First-principles data

At the r2SCAN+rVV10 level, Ca<sub>2</sub>Rh<sub>3</sub>Ni in R-3m, #166 shows a density of electronic states g(E) within roughly 0.2 eV on either side of the Fermi level of 0.809 states/eV per atom. In experiments on unstrained GaN (zincblende, F-43m), the band gap is 3.3 eV (0 K, direct). At the HSE06 level, cubic gallium(III) nitride (biaxial ε<sub>∥</sub> = -2.4%, (001) plane) shows a calculated minimum direct band gap of 3.089 eV. At the HSE06 level, Ba<sub>2</sub>SSe in R-3m, #166 (-0.8% strain applied along the [0001] axis) shows an average lateral strain of 0.247 %. According to PBEsol+SOC, MgHfZn<sub>6</sub> in P4/mmm, #123 has a density of electronic states g(E) within roughly 0.2 eV on either side of the Fermi level of 0.497 states/eV per atom. At the SevenNet-0 (machine-learned potential) level, magnesium gallium selenide in Cmcm, #63 shows a formation enthalpy of -0.57 eV per atom. According to WC, V<sub>2</sub>Sn in I4/mmm, #139 (biaxial ε<sub>∥</sub> = -1%, (100) plane) has a density of electronic states g(E) within roughly 0.2 eV on either side of the Fermi level of 0.692 states/eV per atom and an avg. Fermi velocity v<sub>F</sub> of 3.147 10⁵ m/s. According to r2SCAN, CaRhAs in P-6m2, #187 has a ρ of 5.759 g/cc, an avg. NN distance r<sub>NN</sub> of 2.655 Å, a unit cell dimension a of 4.132 Å, a unit cell dimension c of 4.249 Å and an average distance from the Rh site to its 3 nearest neighbors of 2.386 Å. According to SOGGA, Hg5SSe4 in I-4m2 has an average volume per atom of 27.9 Å^3/atom. According to PET-OMat-S (machine-learned potential), NaAgZnSnS<sub>4</sub> in I-4, #82 has an average volume per atom of 24.4 Å^3/atom. At the optB88-vdW level, Al<sub>3</sub>BNP<sub>3</sub> in Cm, #8 (at p = 2 GPa) shows a calculated minimum direct band gap of 0.366 eV. According to optB88-vdW, PbHgSeTe in P-6m2, #187 has a density of electronic states g(E) within roughly 0.2 eV on either side of the Fermi level of 0.125 states/eV per atom. At the r2SCAN+SOC level, TaW2Ru in Pm shows a formation enthalpy of 0.01 eV per atom. At the PBEsol level, CaMg<sub>2</sub>Ga<sub>2</sub>N<sub>4</sub> in Cm, #8 shows an average volume per atom of 12.5 Å^3/atom. At the PBEsol+D3 level, kesterite-type MgCu<sub>2</sub>SnSe<sub>4</sub> shows a calculated band gap of 0.00 eV. At the LDA level, HfZr2S3Te3 in Cm shows an average volume per atom of 24.4 Å^3/atom. At the PBEsol level, ScZrS in P4/nmm, #129 shows a lowest zone-center optical phonon frequency (negative if imaginary) of 87.67 cm-1. Experimentally, HfB2 (P6/mmm) has a volume of 9.90 Å³/atom (diffraction). According to TPSS, AlB2-type hafnium diboride has an average volume per atom of 9.8 Å^3/atom. According to PET-OMat-S (machine-learned potential), Ta<sub>10</sub>MoW in P-1, #2 has an incompressibility of 195 GPa. When Mg2GeO4 (Fd-3m) is measured, the volume is 10.01 Å³/atom (diffraction). According to PET-OMAD-S (machine-learned potential), spinel magnesium orthogermanate has an average volume per atom of 10.1 Å^3/atom. According to r2SCAN, ZrNbRu in I4mm, #107 has a lowest zone-center optical phonon frequency (negative if imaginary) of 151.3 cm-1. At the HSE06 level, InAl<sub>2</sub>NAs<sub>2</sub> in I-4m2, #119 (under biaxial strain of +3% in the (001) plane, other dimensions fixed) shows a calculated band gap of 0.40 eV. At the HSE06 level, BaCdF<sub>4</sub> in Cmc2<sub>1</sub>, #36 (same cell size and shape as BaMgF<sub>4</sub>) shows a calculated minimum direct band gap of 6.549 eV. At the LDA level, CuCdVO<sub>4</sub> in Cmcm, #63 shows a formation enthalpy of -1.78 eV per atom. According to PET-OMat-S (machine-learned potential), zinc-blende aluminium phosphide in F-43m, #216 (sheared by +1.5% between the [110] and [001] axes) has a total energy per atom referenced to zero strain of 0.885 meV per atom and a shear stress component of 0.908 GPa. According to rev-vdW-DF2, Pb2CdI6 in P-31m has a lowest zone-center optical phonon frequency (negative if imaginary) of 18.72 cm-1. According to HSE06, Lu<sub>2</sub>AuCuGe<sub>2</sub> in P3m1, #156 has a calculated band gap of 0.00 eV. According to TM, CaSn<sub>2</sub>Te<sub>3</sub> in P-3m1, #164 has a m<sub>e</sub>* of 0.18 m0. At the PBEsol level, CsRb<sub>2</sub>Ir<sub>3</sub>S<sub>6</sub> in Cm, #8 shows an incompressibility of 77 GPa. At the r2SCAN+rVV10 level, CrWPt<sub>8</sub>Pd<sub>2</sub> in Fmmm, #69 shows an average volume per atom of 14.9 Å^3/atom. According to HSE12s, dimolybdenum carbide in P-31m, #162 has a density of electronic states g(E) within roughly 0.2 eV on either side of the Fermi level of 0.505 states/eV per atom. At the HSE06 level, MnIn<sub>2</sub>S<sub>2</sub>Se<sub>2</sub> in P1, #1 shows an average volume per atom of 27.2 Å^3/atom. According to AM05, Pt<sub>2</sub>Au in Immm, #71 has a density of electronic states g(E) within roughly 0.2 eV on either side of the Fermi level of 1.388 states/eV per atom and an avg. Fermi velocity v<sub>F</sub> of 3.374 10⁵ m/s.